Simulation summary

r²SCAN gives Ti5W3CN3 (space group Imm2) a formation energy from the elements of -0.8 eV per atom. HSEsol+SOC predicts that In3Ag2Co2Sb3 (space group P3m1) (under uniaxial strain of -3.6% in the [1-100] direction, other dimensions fixed) has a computed bandgap of 0.0 eV. vdW-DF gives Tl4Se5Te (space group I4/m) (at 1.5 GPa) a computed bandgap of 0.0 eV. When Fe3Si (Fm-3m) is measured, the volume is 11.24 Å³/atom (diffraction). HSE06 gives Fe3Si (space group Fm-3m) (remark: doubtful) a mean atomic volume of 12 Å3/atom.